{"compound": "W2Tc5Ge2", "space_group": "P3m1", "method": "DFT (PBEsol)", "ΔH_f [eV/atom]": -0.05}
{"compound": "LiBaAlV2Si3O12", "space_group": "P21, No. 4", "method": "r²SCAN+U", "net spin moment [μ_B/atom]": 0.00}
{"compound": "Zn7(CN2)6(OH)F", "space_group": "Imm2, No. 44", "method": "DD-r²SCANH with spin-orbit coupling", "calculated band-gap energy [eV]": 5.53}
{"compound": "Bi2CuI7", "space_group": "P1", "method": "r²SCAN+rVV10", "net spin moment [μ_B/atom]": 0.00}
{"compound": "ordered Ga0.5Al0.5F3", "space_group": "R-3, No. 148", "system": "temperature: 300, grain: 20", "method": "r2SCAN meta-GGA", "κ_L along c at 300 K (r2SCAN-BTE) [W m-1 K-1]": 15.27}
{"compound": "Fe8Co2Ga", "space_group": "C2/m, No. 12", "method": "phonons alone in PBEsol, with the spins held in order, at 300 K", "phonon-limited electron mean free path at 300 K [nm]": 15.4, "resistivity due to electron-phonon scattering at 300 K [μΩ·cm]": 12.39}
{"compound": "Ba3SrSc2Ta2O12", "space_group": "P42/mcm, No. 132", "method": "r2SCAN meta-GGA", "volume [Å³ per atom]": 13.8}
{"compound": "chalcopyrite-ordered In0.5Ga0.5As", "method": "HSE06 hybrid DFT", "calculated min. direct gap [eV]": 0.86, "measured": "In0.5Ga0.5As (alloy, F-43m): band gap 0.72 eV (polycrystal, 300 K, direct, n = 5e16 to 2.5e18 cm-3, photoconductivity)"}
{"compound": "Rb2Mo3O9(TeO3)", "space_group": "P31c, No. 159", "method": "r2SCAN meta-GGA", "B_0 [GPa]": 48}
{"compound": "Ta4CoSi", "space_group": "Cmmm, No. 65", "method": "r²SCAN, intrinsic part, bands filled at 300 K", "spin Hall conductivity (r2SCAN) [ħ/e S/cm]": -865, "σ_SH (r2SCAN, spin ∥ spin current) [ħ/e S/cm]": 259}
{"compound": "CoSbTe", "space_group": "Pca21, No. 29", "system": "(010) facet, non-spin-polarized", "method": "r2SCAN meta-GGA", "valence band maximum below the vacuum level [eV]": 4.97}
{"compound": "AlTaO4 (aluminum tantalate)", "space_group": "C2/m, No. 12", "method": "r2SCAN meta-GGA", "ΔH_f [eV/atom]": -3.20}
{"compound": "BeO", "space_group": "F-43m", "system": "temperature: 300", "method": "r2SCAN meta-GGA", "κ_L along c at 300 K (r2SCAN-BTE) [W m-1 K-1]": 459.08, "measured": "BeO (P63mc): thermal conductivity 2.2 W/(cm K) (ceramic, 99.5% BeO)"}
{"compound": "Ag3AsO4 (silver arsenate)", "space_group": "Pmn21, No. 31", "method": "HSE06 hybrid DFT", "ΔH_f [eV/atom]": -0.67, "measured": "Ag3AsO4 (P-43n): formation enthalpy -634 kJ/mol (at 298 K)"}
{"compound": "LiYSnBi", "space_group": "P4/nmm, No. 129", "system": "wavelength: 1550, thickness: 10", "method": "r²SCAN, from the optical spectrum", "plasma frequency of the conduction electrons [eV]": 4.31}
{"compound": "Ca2Al3O6", "space_group": "I-43m, No. 217", "method": "r2SCAN meta-GGA", "fully quasi-harmonic mean linear thermal expansivity at T = 300 K computed with r2SCAN [ppm/K]": 3.9, "percentage of the positive CTE contribution offset by negative-Grüneisen modes at 300 K (r2SCAN) [%]": 29}
{"compound": "L11 PtCu", "space_group": "R-3m", "method": "r2SCAN meta-GGA", "volume [Å³ per atom]": 13.6}
{"compound": "Pd5CuHg3", "space_group": "I4mm, No. 107", "system": "spin-orbit: if heavy", "method": "Ziman's formula (on r²SCAN's electron-phonon coupling, with PBEsol's spin-orbit correction)", "r2SCAN phonon-limited temperature coefficient of resistivity α at 300 K with any correction for spin-orbit coupling [% per K]": 0.348}
{"compound": "ε-tantalum nitride", "space_group": "P-62m, No. 189", "method": "r2SCAN meta-GGA", "net spin moment [μ_B/atom]": 0.00}
{"compound": "Na3NbO4 (sodium orthoniobate)", "space_group": "I-43m, No. 217", "method": "r2SCAN meta-GGA", "volume [Å³ per atom]": 12.1, "measured": "Na3NbO4 (C2/m): volume 12.25 Å³/atom (300 K, diffraction)"}
{"compound": "RhVO4 (rhodium vanadate)", "space_group": "Cc, No. 9", "method": "r²SCAN+U", "maximum local magnetic moment [μB]": 0.79, "saturation magnetic polarisation J_s [T]": 0.00}
{"compound": "VMoO5 (vanadyl molybdate)", "space_group": "P4/n, No. 85", "method": "r2SCAN meta-GGA", "ΔH_f [eV/atom]": -2.28}
{"compound": "perovskite calcium stannate", "method": "an optimally tuned hybrid (PBE-based, with a spin-orbit correction)", "calculated band gap indirectness (E_dir − E_g) from the optimally tuned hybrid [eV]": 0.09}
{"compound": "RbSi3As3", "space_group": "Pmn21, No. 31", "method": "an optimally tuned hybrid (PBE-based, with a spin-orbit correction)", "calculated band gap indirectness (E_dir − E_g) from the optimally tuned hybrid [eV]": 0.01}